Q: What does HSE06 hybrid DFT give for ScZr8 intermetallic (I4/mmm, tetragonal)?
A: The computed energy gap is 0.00 eV.

Q: What does r2SCAN meta-GGA give for a neutral Si vacancy (site 1 of 5) in SnSi7Ge8 (Pmm2) (32-atom cell) (remark: doubtful)?
A: The total spin magnetic moment of the cell is 0.221 μ_B and the largest local magnetic moment (spin contribution) is 0.038 μ_B.

Task: estimate the SevenNet-0 (machine-learned potential) result for a (010)-oriented surface of hafnium nickel phosphide HfNiP (Pnma, orthorhombic) (7.3 Å film).
Answer: surface energy per unit area 1.55 J/m²

Q: What does HSE06 hybrid DFT give for a (10-10)-oriented surface of indium aluminum arsenide In2AlAs3 (P-3m1, trigonal) (10.2 Å film)?
A: The vacuum work function is 4.47 eV.

Task: estimate the evGW0@r2SCAN result for Rb3K2AuBi2 intermetallic (R-3m, rhombohedral).
Answer: computed largest eigenvalue gap in the neighborhood of the Fermi level 0.970 eV and computed highest occupied to lowest unoccupied eigenvalue gap 0.970 eV

Q: What does GGA-PBEsol give for Zn substituting for Cu in TiCoCu (P4/nmm) (1 in 8)?
A: The density of states within about 0.4 eV of the Fermi energy is 0.794 states/eV per atom and the largest local magnetic moment (spin contribution) is 0.392 μ_B.

Task: estimate the GGA-PBEsol result for Sc4GeAs2Se (P2/m, monoclinic).
Answer: bulk modulus B0 89 GPa

Task: estimate the SevenNet-l3i5 (machine-learned potential) result for the cadmium mercury oxide Cd2HgO3 (R-3m, rhombohedral).
Answer: volume 16.0 A^3/atom

As measured, BaMoO4 (I41/a) has a Debye temperature of 295 K (calorimetric, relaxation calorimetry at very low temperatures).
Q: What does GGA-PBEsol give for barium molybdate (BaMoO4) (P21/m, monoclinic)?
A: The polycrystalline shear wave velocity is 1.767 km s⁻¹ and the ΘD (elastic) is 229.8 K.

Task: estimate the r2SCAN meta-GGA result for a (010)-oriented surface of Si3CSn2 (Cm, monoclinic) (7.7 Å film).
Answer: density of states within about 0.2 eV of the Fermi energy 0.449 states/eV per atom

Q: What does r2SCAN+SOC give for a neutral iridium vacancy (V(Ir)) (4-fold site) in Y2Ir3CoGa4 intermetallic (P-4m2, tetragonal) (30-atom cell)?
A: The density of states within about 0.4 eV of the Fermi energy is 0.562 states/eV per atom.

Q: What does r2SCAN meta-GGA give for a (101)-oriented surface of vanadium sulfide V5S4 (I4/m, tetragonal) (8.8 Å film)?
A: The computed energy gap is 0.00 eV.

Task: estimate the GAM result for a phosphorus atom occupying a tellurium lattice site (P(Te)) (site 3 of 3) in a sheet of ordered Sb2S0.5Te2.5 (1 in 10) (remark: doubtful).
Answer: ΔE_sub 1.51 eV

Q: What does HSE06 hybrid DFT give for a bismuth atom occupying a tin lattice site (Bi(Sn)) (site 2 of 2) in magnesium tin telluride MgSn4Te5 (C2/m, monoclinic) (1 in 12)?
A: The computed highest occupied to lowest unoccupied eigenvalue gap is 0.000 eV.

Task: estimate the GGA-PBEsol result for a substitutional chromium atom (Cr(Ge)) in germanium (Ge) (P-3m1, trigonal) (1 in 36) (remark: doubtful: the moment doesn't fit the electron count, so bands are partly filled on this k-mesh).
Answer: total spin magnetic moment of the cell 2.507 μ_B and largest local magnetic moment (spin contribution) 2.574 μ_B

Q: What does GGA-PBEsol give for a neutral vanadium vacancy (Vac(V)) (site 1 of 4) in vanadium gallium carbide V8GaC4 (P-1, triclinic) (26-atom cell)?
A: The density of states within about 0.4 eV of the Fermi energy is 0.735 states/eV per atom.

Task: estimate the GGA-PBEsol result for the hafnium zirconium molybdenum carbide HfZr2MoC4 (C2/m, monoclinic).
Answer: ΘD (elastic) 671.2 K

Q: What does PBEsol+D3(BJ) give for Bi2Sb4Se9 (P-1, triclinic) (remark: doubtful: it includes the strain energy of another functional's geometry)?
A: The ΔE_mix vs. R-3m Bi2Se3 and R-3m Sb2Se3 is 3.189 meV per atom.

Q: What does r2SCAN+rVV10 give for CaMgGe (Pnma)?
A: The computed energy gap is 0.17 eV.

Q: What does HSEsol give for the (110) surface of YScAgCu (P4mm) (9.5 Å film)?
A: The density of states within about 0.2 eV of the Fermi energy is 0.696 states/eV per atom.

Q: What does HSE12s give for a (110)-oriented surface of MgRuIn2 intermetallic (Cmcm, orthorhombic) (9.7 Å film)?
A: The computed energy gap is 0.00 eV.

Q: What does r2SCAN meta-GGA give for a hafnium atom occupying a scandium lattice site (Hf(Sc)) (site 1 of 2) in calcium scandium selenide CaSc4Se5 (C2/m, monoclinic) (1 in 12)?
A: The ΔE_sub is 1.85 eV.

Q: What does GGA-PBEsol give for a scandium atom occupying a platinum lattice site (Sc(Pt)) in L12 PtNi3 (Pm-3m, cubic) (1 in 8)?
A: The ΔE_sub is -0.98 eV.

Q: What does HSE06 hybrid DFT give for Cd2ZnHg5S6Se2 (P1, triclinic) (remark: doubtful: it includes the strain energy of another functional's geometry)?
A: The formation energy per atom is -0.43 eV atom⁻¹.

Task: estimate the r2SCAN meta-GGA result for the (001) surface of RuAs3 (P-1) (19.3 Å film) (remark: doubtful).
Answer: vacuum work function 4.92 eV

Q: What does r2SCAN meta-GGA give for a (110)-oriented surface of HfNb2CN2 (I4mm, tetragonal) (4.4 Å film)?
A: The density of states within about 0.2 eV of the Fermi energy is 0.469 states/eV per atom.

Task: estimate the MACE-MPA-0 (machine-learned potential) result for ScZr5Rh6 intermetallic (Cmmm, orthorhombic).
Answer: formation energy per atom -0.81 eV atom⁻¹

Task: estimate the HSE06 hybrid DFT result for BaRuO4F (C2/m).
Answer: computed largest eigenvalue gap in the neighborhood of the Fermi level 1.623 eV, computed highest occupied to lowest unoccupied eigenvalue gap 1.253 eV and largest local magnetic moment (spin contribution) 0.529 μ_B

Task: estimate the r2SCAN+SOC result for a neutral aluminum vacancy (V(Al)) (next to 2 N) in Ga6Al2N5As3 (P1, triclinic) (32-atom cell).
Answer: density of states within about 0.4 eV of the Fermi energy 0.095 states/eV per atom

Q: What does rev-vdW-DF2 give for a neutral cobalt self-interstitial (Co(i)) in cobalt selenide Co9Se8 (I4/mmm, tetragonal) (34-atom cell)?
A: The density of states within about 0.4 eV of the Fermi energy is 0.604 states/eV per atom, the spin polarisation of the electronic states near the Fermi level is -7.77 %, the total spin magnetic moment of the cell is 0.942 μ_B and the largest local magnetic moment (spin contribution) is 0.797 μ_B.

Task: estimate the GGA-PBEsol result for a neutral bromine vacancy (V(Br)) (4-fold site) in sodium thallium bromide Na3Tl2Br5 (C2/m, monoclinic) (30-atom cell).
Answer: total spin magnetic moment of the cell 1 μ_B and largest local magnetic moment (spin contribution) 0.098 μ_B

Task: estimate the r2SCAN meta-GGA result for a neutral nitrogen vacancy (V(N)) (site 3 of 3) in In3AlN3As (P3m1, trigonal) (32-atom cell, from the pure elements).
Answer: energy of formation 2.42 eV